DFT results

A (100)-oriented surface of orthorhombic ordered Sn0.25Si0.75 (No. 31) (hydrogen-terminated film, 8.1 Å thick) was studied in WC, where its calculated lowest direct bandgap equals 1.099 eV. Within HSE06, a (100)-oriented surface of layered perovskite KLaTiO4 (5.7-Å-thick slab) is found to have a calculated bandgap energy of 3.9 eV. Measurements on bulk KLaTiO4 (P4/nmm) find a band gap of 4.09 eV (powder). Within PW91, a neutral Bi vacancy in a sheet of BiSbTe3 (20-atom cell) (remark: doubtful: the moment doesn't fit the electron count, so bands are partly filled on this k-mesh) is found to have a calculated largest spacing between adjacent energy levels near the Fermi level of 0.691 eV and a calculated energy separation between the highest filled and lowest empty states of 0.000 eV. The (11-20) surface of Cd5S3SeTe (R3m) (4.2 Å film) was studied in PBEsol, where its EA equals 3.7 eV.